tetragonal Mg<sub>2</sub>CuAlS<sub>4</sub> (space group I-42m, no. 121)
functional: PBE0
theoretical energy band gap: 4.19 eV

orthorhombic Fe<sub>2</sub>AlB<sub>2</sub> (space group Cmmm, no. 65)
functional: DFT-r2SCAN
net spin moment: 0.60 μB/atom
lab value: saturation moment per atom 0.5 μB (orthorhombic AlFe2B2 type, powder, SQUID magnetometry)

Ni2AgIn4 (space group R-3m)
functional: PBEsol+DMFT
largest long-lived d-shell local moment in the paramagnetic state: 0.052 μ_B
maximum instantaneous local moment of a d shell: 0.944 μ_B
QP mass enhancement: 1.135

orthorhombic S (space group C222<sub>1</sub>, no. 20)
functional: HSE06+D3(BJ)
theoretical minimum vertical band gap: 2.988 eV
hole effective mass m<sub>h</sub>* harmonically averaged over directions: 0.861 m_0

rhombohedral WS<sub>2</sub> (space group R-3m, no. 166)
functional: rVV10
elastic stiffness c13: 19.96 GPa
elastic stiffness c33: 67.38 GPa
elastic stiffness c44: 14.91 GPa
Poisson's ratio (Hill): 0.214

RbAlSe2O8 (space group P-3m1), at 16 GPa
functional: PBEsol+D3
remark: doubtful
hole effective mass m<sub>h</sub>* harmonically averaged over directions: 2.117 m_0

trigonal CrSCl (space group P3m1, no. 156)
functional: HLE17
theoretical energy band gap: 1.25 eV

monoclinic Ca<sub>5</sub>Au<sub>2</sub> (space group C2/c, no. 15), [010] axis strained by -3.6%, remaining dimensions unchanged
functional: DFT-PBEsol
theoretical energy band gap: 0.00 eV

rhombohedral Pd<sub>2</sub>S<sub>3</sub> (space group R-3m, no. 166)
functional: DFT-HSE06
theoretical energy band gap: 0.00 eV

C20H10Cl8O4 (space group P-1)
functional: r²SCAN+D3(BJ)
remark: doubtful
conduction-band effective mass: 2.29 m_0

Rb2PdF3Cl (space group Amm2), on the lattice of K2PdF3Cl
functional: DFT-r2SCAN
modulus of rigidity (Hill average): 15.66 GPa
E<sub>VRH</sub>: 41.59 GPa
Poisson's ratio (Hill): 0.328
polycrystalline P-wave velocity: 3.699 km s⁻¹
speed of sound (shear waves, polycrystal): 1.873 km s⁻¹

RbLi3In4H4 (space group Pm)
functional: AK13
remark: doubtful
conduction-band effective mass: 0.27 m_0

orthorhombic SrCaAsN (space group Cmcm, no. 63)
functional: DFT-r2SCAN
V/N: 21.8 Å³/atom

rhombohedral FrCrTe2 (space group R-3m)
functional: PBEsol+SOC
net spin moment: 0.75 μB/atom

tetragonal Ti<sub>4</sub>AuZn<sub>3</sub> (space group P4/mmm, no. 123)
functional: DFT-PBEsol
formation energy from the elements: -0.26 eV/atom

double perovskite Ba<sub>2</sub>MgMoO<sub>6</sub>
functional: DFT-r2SCAN
theoretical energy band gap: 2.52 eV
lab value: band gap 2.7 eV (powder, diffuse reflectance)

rhombohedral ordered Ge<sub>1.5</sub>Si<sub>0.5</sub>C<sub>3</sub> (space group R3m, no. 160)
functional: vdW-DF2
V/N: 12.2 Å³/atom

MgCo6GaC2 (space group Fm-3m), spins ferromagnetic
functional: DFT-r2SCAN
remark: doubtful
V/N: 10.6 Å³/atom

tetragonal MnPt<sub>2</sub>Sb (space group I4/mmm, no. 139), lattice fixed to that of MnRh<sub>2</sub>Sb
functional: OFR2
net spin moment: 1.02 μB/atom

orthorhombic CdZn<sub>3</sub>S<sub>3</sub>Se (space group Pmm2, no. 25)
functional: DFT-HSE06
theoretical energy band gap: 2.58 eV

triclinic NaAgI<sub>6</sub> (space group P-1, no. 2), +1.5% biaxial strain parallel to (001), zero out-of-plane strain
functional: MS-PBEl
conduction-band effective mass: 1.17 m_0

trigonal BaBiPO<sub>6</sub> (space group P312, no. 149)
functional: SevenNet-0 (machine-learned potential)
modulus of rigidity (Hill average): 31.83 GPa
E<sub>VRH</sub>: 85.00 GPa
elastic stiffness c11: 166.1 GPa
elastic stiffness c12: 95.57 GPa
elastic stiffness c13: 49.50 GPa
elastic stiffness c33: 99.54 GPa

trigonal FeAu<sub>2</sub>In<sub>2</sub> (space group P-3m1, no. 164)
functional: DFT-PBEsol
formation energy from the elements: 0.07 eV/atom

tetragonal Cs<sub>2</sub>NaSbClF<sub>5</sub> (space group I4mm, no. 107)
functional: mBJ
remark: doubtful
hole effective mass m<sub>h</sub>* harmonically averaged over directions: 6.088 m_0